PBE run on MgBe3O4(010) surface (Cm, No. 8), 4.3 Å film finished: E_surf = 1.0 J/m^2
r2SCAN run on CsRbPb2Cl3IBr2 (Pmm2, No. 25) (remark: doubtful: the cell and its end members may not have kept one structure) finished: Cs2Pb2Cl3IBr2–Rb2Pb2Cl3IBr2 mixing energy (Pmm2 endmembers as reference) = 0.811 meV atom⁻¹
PBE+D3(BJ) run on Hf2Se3Te (P-3m1, No. 164) finished: lattice parameter a = 3.745 Å, unit-cell parameter c = 24.94 Å
SevenNet-0 (machine-learned potential) run on orthorhombic NiGe (Pnma), (100) surface, 13.5 Å film finished: E_surf = 1.4 J/m^2
PBEsol run on TaIrCo2 (P4/mmm, No. 123), silver on the iridium site (AgIr), 1 in 8 finished: electronic density of states near the Fermi level (within about 0.4 eV) = 0.896 states/eV per atom
r2SCAN run on AgCuIn4(100) surface (I422, No. 97), 13.5 Å film finished: work function Φ = 4.1 eV
PBE run on rutile-type ZrO2(001) surface, 8.2 Å film finished: ionisation energy = 5.2 eV
PBE run on rock-salt InN (Fm-3m, No. 225) finished: average volume per atom = 13 Å³ per atom; vs expt.: InN (P63mc): volume = 15.39 Å³/atom (diffraction)
PBE+D4 run on BiTeCl (P63mc, No. 186), neutral vacant chlorine site (VCl), under +1.6% of biaxial strain in the (0001) plane (on the ordered crystal's own axes), 24-atom cell (remark: doubtful: the moment doesn't fit the electron count, so bands are partly filled on this k-mesh) finished: computed largest gap near EF = 0.749 eV, computed electronic gap between occupied and empty levels = 0.000 eV; vs expt.: undoped BiTeCl (polar hexagonal layered, P63mc): band gap = 0.7 eV (optical spectroscopy)
rVV10 run on YBr (P-3m1), sheet, 2 layers finished: cleaving energy = 0.3 J/m^2
PBEsol run on LaPtIn(10-10) surface (P-62m, No. 189), 19.8 Å film finished: work function Φ = 3.0 eV
LDA run on In5As4Sb(100) surface (I-4m2, No. 119), 6.6 Å film finished: EA = 4.7 eV
PBEsol run on NbWC (P3m1) finished: electronic density of states near the Fermi level (within about 0.4 eV) = 0.376 states/eV per atom
r2SCAN+D3(BJ) run on Sb2S3 (C2/m, No. 12) finished: computed largest gap near EF = 1.332 eV, computed electronic gap between occupied and empty levels = 1.332 eV; vs expt.: Sb2S3 (Pnma): band gap = 1.62 eV
PBE run on ScZn3(0001) surface (P63/mmc, No. 194), 4.3 Å film finished: electronic density of states near the Fermi level (within about 0.2 eV) = 1.074 states/eV per atom
PBE run on Zn5S2SeTe2 (Imm2), (010) surface, 4.1 Å film finished: ionisation energy = 5.1 eV
PBE+D3(BJ) run on WSSe (P-6m2, No. 187), arsenic on the sulfur site (AsS), 1 in 8 finished: lattice parameter a = 3.230 Å, unit-cell parameter c = 12.31 Å, mean dopant-site bond length (CN = 3) = 2.542 Å, volumetric strain based on volume per atom = -0.043 %
rev-vdW-DF2 run on MnSnCl6 (R3), sheet, 1 layer finished: ionisation energy = 6.6 eV
PW91 run on SrCaSTe(11-20) surface (R3m, No. 160), 4.4 Å film (remark: doubtful: it includes the strain energy of another functional's geometry) finished: E_surf = 0.6 J/m^2
r2SCAN run on bcc Fe, neutral hydrogen interstitial (H_i), 32-atom cell, from the pure elements finished: energy of formation = 0.1 eV
HSE06 run on Pb6S3SeTe2(100) surface (C2/m, No. 12), 13.2 Å film finished: ionisation energy = 5.0 eV
r2SCAN run on antifluorite Mg2Ge(111) surface, 3.7 Å film finished: E_surf = 0.7 J/m^2
LDA run on CuZnO2 (P-4m2, No. 115), gallium on the zinc site (GaZn), under +1% of biaxial strain in the (001) plane, 25% Ga finished: lattice parameter a = 3.204 Å, unit-cell parameter c = 8.686 Å, mean dopant-site bond length (CN = 4) = 1.858 Å, volumetric strain based on volume per atom = 0.721 %
HSE06 run on MgGeP2 (Pna21) finished: computed largest gap near EF = 2.158 eV, computed electronic gap between occupied and empty levels = 2.158 eV; vs expt.: MgGeP2 (sphalerite, F-43m): band gap = 2.0 eV